First-principles data

CaBi2Se4 (R-3m); r²SCAN+rVV10; formation enthalpy: -0.96 eV per atom
Cu4TiS4 (I-42m); r²SCANh; formation enthalpy: -0.78 eV per atom
V8NH2 (C2/m); r²SCAN; formation enthalpy: -0.38 eV per atom
Ba3Ta5O15 (P4/mbm); r²SCAN; formation enthalpy: -3.27 eV per atom
ZnMoO4 (P2/c); r²SCAN; formation enthalpy: -1.98 eV per atom [experiment: ZnMoO4 (P-1): formation enthalpy -1139.7 kJ/mol]
MgZnSn (F-43m); r²SCAN; formation enthalpy: -0.12 eV per atom
BaAg2MnV2O8 (P-3); r²SCAN+rVV10; formation enthalpy: -2.24 eV per atom
PbCu2TeSe2 (Imm2); r²SCAN; formation enthalpy: -0.21 eV per atom
Ti2NbO6 (P4_2/mnm); r²SCAN; formation enthalpy: -3.15 eV per atom
gamma-nickel orthosilicate; r²SCAN+U; formation enthalpy: -2.05 eV per atom [experiment: formation enthalpy -1390 kJ/mol (powder, 298.15 K)]
HfZnAl2 (P4/mmm); r²SCAN; formation enthalpy: -0.42 eV per atom
HgBeTe2 (I-42d); HSEsol; formation enthalpy: -0.37 eV per atom
Be15NiO16 (P1); r²SCAN; formation enthalpy: -2.81 eV per atom
cubic calcium fluoride; HSE; formation enthalpy: -4.08 eV per atom [experiment: formation enthalpy -1219.6 kJ/mol]
HoAu3(NO2)4(NO3)16 (P-1); HSE06+D3; formation enthalpy: -0.27 eV per atom
VFeH (Pmma); r²SCAN; formation enthalpy: -0.07 eV per atom
PbY4Ti3O14 (R-3m); r²SCAN; formation enthalpy: -3.31 eV per atom
ScCuSi (P-62m); r²SCAN; formation enthalpy: -0.70 eV per atom
zinc-blende cadmium sulfide; r²SCAN+rVV10; formation enthalpy: -0.79 eV per atom [experiment: formation enthalpy -147.6 kJ/mol, or -0.7651 eV/atom (powder, 298 K, oxide melt drop solution calorimetry)]
Mg2Cd2Te3Se (C2); r²SCAN+rVV10; formation enthalpy: -0.84 eV per atom
Mg2CdZn2Se5 (Imm2); r²SCAN+rVV10; formation enthalpy: -1.04 eV per atom
Sr2CaO3 (P-3m1); r²SCAN+rVV10; formation enthalpy: -3.10 eV per atom
Zn2TaN3 (P63mc); r²SCAN; formation enthalpy: -0.68 eV per atom
CsMo2TcS3 (P2_1/m); r²SCAN; formation enthalpy: -0.89 eV per atom
Y2Te5O13 (P-1); HSE; formation enthalpy: -1.73 eV per atom
Bi2(SeO3)3 (Pnma); r²SCAN; formation enthalpy: -1.02 eV per atom [experiment: Bi2(SeO3)3 (phase not stated): formation enthalpy -1403.2 kJ/mol (298.15 K, mean of two calorimetric determinations, calorimetry)]
Sc4C5 (P2/m); r²SCAN+rVV10; formation enthalpy: -0.57 eV per atom
Pt3SnBi2 (Cmcm); r²SCAN; formation enthalpy: -0.37 eV per atom
NbV3Se8 (P-6m2); r²SCAN+rVV10; formation enthalpy: -0.88 eV per atom
rock-salt lead selenide, spin polarization neglected; r²SCAN+rVV10; formation enthalpy: -0.67 eV per atom [experiment: PbSe (Fm-3m): formation enthalpy -102.9 kJ/mol (298 K)]
FePd23Sb12Te12 (R3); r²SCAN; formation enthalpy: -0.38 eV per atom
Rh2In3 (P-3m1); r²SCAN; formation enthalpy: -0.46 eV per atom